- NaH2AlCO5 [Imma]: PBE+D3(BJ) computed maximum gap around the Fermi energy 5.203 eV, computed gap between the highest occupied and lowest unoccupied levels 5.203 eV
- SnC7 [P-43m], Al substituting for Sn, 1 in 4: GFN1-xTB (tight binding) computed maximum gap around the Fermi energy 3.100 eV, computed gap between the highest occupied and lowest unoccupied levels 0.000 eV
- Bi2Sb2SeTe5, sheet: hybrid DFT (HSE06) computed maximum gap around the Fermi energy 1.056 eV, computed gap between the highest occupied and lowest unoccupied levels 1.056 eV
- Na5H7Se4O18 [P-1]: hybrid DFT (HSE06) computed maximum gap around the Fermi energy 5.582 eV, computed gap between the highest occupied and lowest unoccupied levels 5.582 eV
- ordered AlSe0.5S0.5 [R3m]: PBE0@PBE computed maximum gap around the Fermi energy 2.628 eV, computed gap between the highest occupied and lowest unoccupied levels 2.628 eV
- ordered Ga0.5Al1.5BN3 [Cm], Pb-on-Al substitution (Pb(Al)) (site 3 of 3), sublattice concentration 1/9: HSE06@PBE computed maximum gap around the Fermi energy 2.228 eV, computed gap between the highest occupied and lowest unoccupied levels 1.034 eV, total spin magnetic moment of the cell 1 μB, largest single-site spin moment (m_max) 0.136 μB
- Ca4GeN4 [P21/c], Al-on-Ge substitution (Al(Ge)), sublattice concentration 1/4: hybrid DFT (HSE06) computed maximum gap around the Fermi energy 1.698 eV, computed gap between the highest occupied and lowest unoccupied levels 0.438 eV, total spin magnetic moment of the cell 1 μB, largest single-site spin moment (m_max) 0.310 μB
- ordered CdSn0.5Ge0.5O3 [R3], In-on-Ge substitution (In(Ge)), sublattice concentration 1/4: PBE+D3(BJ) computed maximum gap around the Fermi energy 0.833 eV, computed gap between the highest occupied and lowest unoccupied levels 0.000 eV
- Li2SrGeS4 [I-42m], +0.8% biaxial strain in the (001) plane: PBE+D3(BJ) computed maximum gap around the Fermi energy 2.087 eV, computed gap between the highest occupied and lowest unoccupied levels 2.087 eV; vs experiment: unstrained Li2SrGeS4 (I-42m): band gap 3.75 eV (powder, optical absorption edge)
- MgZn2S3 [R3m], In substituting for Zn (site 3 of 4), 1 in 16: HSE03 computed maximum gap around the Fermi energy 2.469 eV, computed gap between the highest occupied and lowest unoccupied levels 0.000 eV
- ordered Ge0.25Si0.75 [P3m1]: DFT (r2SCAN) computed maximum gap around the Fermi energy 0.731 eV, computed gap between the highest occupied and lowest unoccupied levels 0.731 eV
- Bi2InSbTe6, Pb-on-Bi substitution (Pb(Bi)) (site 1 of 2) in a sheet, sublattice concentration 1/4: HSE03 (remark: doubtful) computed maximum gap around the Fermi energy 0.568 eV, total spin magnetic moment of the cell 0.499 μB, largest single-site spin moment (m_max) 0.053 μB